BaIn3 (Pm-3m) by PBEsol => density of states within about 0.2 eV of the Fermi level 0.622 states/eV per atom, shear modulus (Hill average) 23.26 GPa, Young's modulus (Hill average) 57.58 GPa, elastic constant C11 61.73 GPa, elastic constant C12 24.05 GPa, elastic constant C44 26.78 GPa
LaPtPb2Si (I4mm), +2.4% strain along [110], no Poisson relaxation by LAK => density of states within about 0.2 eV of the Fermi level 0.277 states/eV per atom
Ta4SnC2Te (P-6m2) by r²SCAN => density of states within about 0.2 eV of the Fermi level 0.406 states/eV per atom
Ni2SiGe (Fm-3m), at 12 GPa by LDA => density of states within about 0.2 eV of the Fermi level 0.329 states/eV per atom, mean Fermi velocity 6.869 10⁵ m/s
rhombohedral LaFeO3, -2% axial strain in the [11-20] direction by LDA => density of states within about 0.2 eV of the Fermi level 0.472 states/eV per atom, spin polarisation near the Fermi level -49.45 %, largest spin moment on one atom 3.459 μB; vs measured: unstrained LaFeO3 (orthorhombic perovskite, Pnma): ordered moment 4.6 μB (for Fe)
L21 NbCo2Al by vdW-DF2 => density of states within about 0.2 eV of the Fermi level 0.294 states/eV per atom, mean Fermi velocity 3.538 10⁵ m/s, spin polarisation near the Fermi level 89.02 %, largest spin moment on one atom 1.019 μB; vs measured: ordered moment 0.67 μB (for Co)
NpCo2 (Fd-3m), +2.25% (001) biaxial strain, out-of-plane dimension fixed by r²SCAN => density of states within about 0.2 eV of the Fermi level 1.574 states/eV per atom, spin polarisation near the Fermi level 65.98 %, largest spin moment on one atom 3.722 μB; vs measured: unstrained NpCo2 (cubic Laves phase (MgCu2 type), Fd-3m): ordered moment 0.5 μB (for Np, neutron diffraction or Mössbauer)
Zr8Mo (I4/mmm) by vdW-DF-cx => density of states within about 0.2 eV of the Fermi level 1.621 states/eV per atom
gamma-MoC (P-6m2) by PBEsol => density of states within about 0.2 eV of the Fermi level 0.211 states/eV per atom, mean Fermi velocity 5.702 10⁵ m/s, shear modulus (Hill average) 255.5 GPa, Young's modulus (Hill average) 624.2 GPa, elastic constant C11 651.9 GPa, elastic constant C12 231.3 GPa
NbSn2Se2S4 (C2/m), -0.75% (001) biaxial strain by r²SCAN+D3(BJ)-ATM => density of states within about 0.2 eV of the Fermi level 0.222 states/eV per atom, energy relative to the unstrained cell 0.730 meV/atom, mean in-plane stress, positive in tension -0.699 GPa
TiPt2Al (P4/mmm), -1% biaxial strain in the (001) plane by WC => density of states within about 0.2 eV of the Fermi level 0.641 states/eV per atom, mean Fermi velocity 3.793 10⁵ m/s
V6C3O (R3) by WC => density of states within about 0.2 eV of the Fermi level 0.530 states/eV per atom
Ir4AgCu (Amm2), +2.4% uniaxial strain along [010], other dimensions held by vdW-DF2 => density of states within about 0.2 eV of the Fermi level 1.269 states/eV per atom
Mg2HfAu2Ga2 (R-3m) by PBEsol => density of states within about 0.2 eV of the Fermi level 0.380 states/eV per atom
NiAl4 (I4/m), -2.4% (001) biaxial strain by LDA => density of states within about 0.2 eV of the Fermi level 0.411 states/eV per atom
MgZrCo2 (Fm-3m) by optB88-vdW => density of states within about 0.2 eV of the Fermi level 0.432 states/eV per atom, mean Fermi velocity 3.421 10⁵ m/s
Sc2Mn2Ga2C (C2/m), -1.6% (001) biaxial strain by PBEsol => density of states within about 0.2 eV of the Fermi level 0.607 states/eV per atom, energy relative to the unstrained cell 6.869 meV/atom, mean in-plane stress, positive in tension -4.865 GPa
GeSeTe, 2D sheet, in-plane strain: +0.5%, biaxial by PBEsol => density of states within about 0.2 eV of the Fermi level 0.544 states/eV per atom, energy relative to the unstrained cell 0.337 meV/atom, mean in-plane stress, positive in tension 0.434 N/m
MgLa3Ru (Pm-3m), -0.5% (001) biaxial strain by HSE06 => density of states within about 0.2 eV of the Fermi level 0.602 states/eV per atom
Sc4ZrN5 (I4/m), in the unit cell of Y4ZrN5 by PBEsol => density of states within about 0.2 eV of the Fermi level 0.177 states/eV per atom, shear modulus (Hill average) 88.71 GPa, Young's modulus (Hill average) 197.2 GPa, elastic constant C11 175.2 GPa, elastic constant C12 20.64 GPa, elastic constant C13 54.88 GPa
GaCu2Ag (P4/mmm) by HSE06 => density of states within about 0.2 eV of the Fermi level 0.227 states/eV per atom, mean Fermi velocity 13.35 10⁵ m/s, elastic constant C11 151.7 GPa, elastic constant C12 65.50 GPa, elastic constant C13 110.0 GPa, elastic constant C33 110.9 GPa
Pd3Au2Ga2 (C2/m), -2% axial strain in the [001] direction by r²SCAN (remark: doubtful: the cells may differ in a second way, such as a distortion that only some of them made, so their differences needn't come from the stated change) => density of states within about 0.2 eV of the Fermi level 0.330 states/eV per atom, energy relative to the unstrained cell -4.042 meV/atom, uniaxial stress, positive in tension -0.477 GPa
RuNiPtAl (F-43m) by optB88-vdW+SOC => density of states within about 0.2 eV of the Fermi level 1.434 states/eV per atom
SnNS3 (R-3) by vdW-DF3-opt1 (remark: doubtful) => density of states within about 0.2 eV of the Fermi level 0.249 states/eV per atom